Calculated properties

When β-ytterbium borate is calculated with r2SCAN (remark: the magnetic order is undecided), the largest atomic moment is 0.93 μB, the magnetisation is 0.20 T and the lead of parallel spins over the best other order is 0.0 meV per magnetic atom.
When cubic MnFe4Si3 [Im-3m] is calculated with r2SCAN, the largest atomic moment is 2.76 μB, the magnetisation is 0.42 T, the size of the spin polarisation at Fermi level is 100 % and the lead of parallel spins over the best other order is 61 meV per magnetic atom. Experiment gives MnFe4Si3 (alloy, P63/mcm) a saturation moment per atom of 0.9523 μB (20 K, vibrating-sample magnetometry).
When monoclinic YBiFeCrO6 [Pc] is calculated with HSE06, the largest atomic moment is 4.00 μB, the magnetisation is 0.20 T and the lead of parallel spins over the best other order is -26 meV per magnetic atom.
We ran r²SCAN+U on monoclinic Ca4Fe14O25 [C2] and found that its largest atomic moment is 3.96 μB, its magnetisation is 0.47 T and its lead of parallel spins over the best other order is -179 meV per magnetic atom.
We ran PBE0 on monoclinic Ca24Mg7AuO32 [C2/m] (remark: the magnetic order is undecided) and found that its largest atomic moment is 0.50 μB and its magnetisation is 0.01 T.
When orthorhombic Ta4Nb3Te14 [Ama2] is calculated with r²SCAN+rVV10, the largest atomic moment is 0.68 μB, the magnetisation is 0.00 T and the lead of parallel spins over the best other order is -7 meV per magnetic atom.
We ran r²SCAN+rVV10 on triclinic MgHg2Cd8TcS12 [P1] and found that its largest atomic moment is 3.21 μB, its magnetisation is 0.00 T and its lead of parallel spins over the best other order is -4 meV per magnetic atom.
When orthorhombic GeMoO4 [P21212] is calculated with r²SCAN+U, the largest atomic moment is 1.03 μB, the magnetisation is 0.00 T and the lead of parallel spins over the best other order is -65.7 meV per magnetic atom.
When trigonal Li2PaCl6 [P-31c] is calculated with r²SCAN+rVV10 (remark: the magnetic order is undecided), the largest atomic moment is 0.93 μB, the magnetisation is 0.05 T and the lead of parallel spins over the best other order is 0.0 meV per magnetic atom.
When NiCrP2S6 [P21] is calculated with r²SCAN+rVV10 (remark: the magnetic order is undecided), the largest atomic moment is 3.16 μB, the magnetisation is 0.12 T and the lead of parallel spins over the best other order is -67 meV per magnetic atom.
When ZnNi2O3(O2) [C2/m] is calculated with r2SCAN (remark: the magnetic order is undecided), the largest atomic moment is 1.18 μB, the magnetisation is 0.27 T, the size of the spin polarisation at Fermi level is 100 % and the lead of parallel spins over the best other order is 4 meV per magnetic atom.
We ran r²SCAN+U on tetragonal Sr2CoGeO6 [I4/mmm] (remark: the magnetic order is undecided) and found that its largest atomic moment is 2.53 μB, its magnetisation is 0.31 T, its size of the spin polarisation at Fermi level is 59 % and its lead of parallel spins over the best other order is 0.0 meV per magnetic atom.